Task: estimate the LDA result for ordered LiI₀.₂₅Br₀.₇₅ in Pm3̄m (remark: doubtful).
Answer: electron effective mass 0.33 mₑ

Q: What does revPBE give for cubic BAs in F-43m (at 5 GPa)?
A: The electron effective mass is 0.29 mₑ.

Task: estimate the PBEsol result for GaBPSb in P3m1 (+1% biaxial strain in the (0001) plane) (remark: doubtful).
Answer: electron effective mass 0.32 mₑ

Task: estimate the PBEsol result for zinc telluride (ε_[111] = +2%, uniaxial).
Answer: electron effective mass 0.08 mₑ
In experiments on unstrained ZnTe (F-43m), the electron mass is 0.13 m_e.

Task: estimate the PBEsol result for zircon-type yttrium arsenate in I4₁/amd.
Answer: electron effective mass 0.47 mₑ

Task: estimate the PBE+D3(BJ) result for AlSb in F-43m (+2.25% uniaxial strain along [111], other dimensions held) (remark: doubtful).
Answer: electron effective mass 0.16 mₑ
When unstrained AlSb (F-43m) is measured, the electron mass is 0.3 m_e (approximate).

Task: estimate the SCAN result for antifluorite potassium telluride (ε_[001] = +2%, uniaxial).
Answer: electron effective mass 0.31 mₑ

Q: What does r2SCAN+D3(BJ) give for wurtzite AlN in P63mc (-1.5% uniaxial strain along [1-100])?
A: The electron effective mass is 0.31 mₑ.

Task: estimate the LDA result for GaAl₂BN₄ in I4̄2m.
Answer: electron effective mass 0.38 mₑ

Task: estimate the GFN1-xTB (tight binding) result for zinc-blende boron phosphide.
Answer: electron effective mass 0.52 mₑ
When it is measured, the electron mass is 0.67 m_e (zincblende, 300 K).

Q: What does GLLB-SC give for ordered In₀.₅Ga₀.₅N in P3m1 ((0001) biaxial strain, ε = +1.2%)?
A: The electron effective mass is 0.10 mₑ.

Task: estimate the PBE+D3(BJ) result for 2H-tin disulfide ((0001) biaxial strain, ε = -0.5%).
Answer: electron effective mass 0.38 mₑ